## tetragonal In2GaAlSb4 (P-4m2), +3% [001] uniaxial strain
PBE0 results
calculated band gap E_g: 1.2 eV

## orthorhombic AlGa2N3 (Imm2), under biaxial strain of +1% in the (001) plane
PBE0@PBE results
calculated band gap E_g: 4.4 eV
observed: AlGa2N3 (alloy, P63mc): band gap = 4.09 eV (film, photoluminescence peak)

## rhombohedral InAlO3 (R32)
vdW-DF-cx results
calculated band gap E_g: 2.2 eV

## GeSe, 2D slab
rev-vdW-DF2 results
calculated band gap E_g: 1.1 eV

## monoclinic Sc2S3 (C2/m)
PBE0 results
calculated band gap E_g: 2.7 eV
observed: Sc2S3 (Fddd): band gap = 2.78 eV

## tetragonal LiTaO3 (P4/mbm)
GLLB-SC results
calculated band gap E_g: 4.7 eV
observed: LiTaO3 (near-stoichiometric ferroelectric LiTaO3, R3c): optical gap = 4.7 eV (UV-visible-NIR absorption)

## ferroelectric orthorhombic ZrO2, +2.4% [100] uniaxial strain
GLLB-SC results
calculated band gap E_g: 7.0 eV
observed: unstrained ZrO2 (phase not stated): band gap = 5.6 eV (nominal reported gap)

## beta-PtO2 (Pnnm)
DFT (LDA) results
calculated band gap E_g: 0.5 eV
observed: PtO2 (P-3m1): band gap = 1.8 eV (nanostructure, quoted from Jin et al.)

## trigonal Mo2SeTe3 (P3m1), (0001) plane strained biaxially by +1%, remaining dimensions unchanged
GW (G0W0 from PBE) results
calculated band gap E_g: 0.9 eV

## InGaPAs (R3m), -1.2% biaxial strain in the (0001) plane
hybrid DFT (HSE06) results
calculated band gap E_g: 0.9 eV

## tetragonal MgHfN2 (I-42d)
HSE06@PBE results
calculated band gap E_g: 3.7 eV

## orthorhombic Ru5NiGe3Si3 (Imm2)
DFT (LDA) results
calculated band gap E_g: 0.0 eV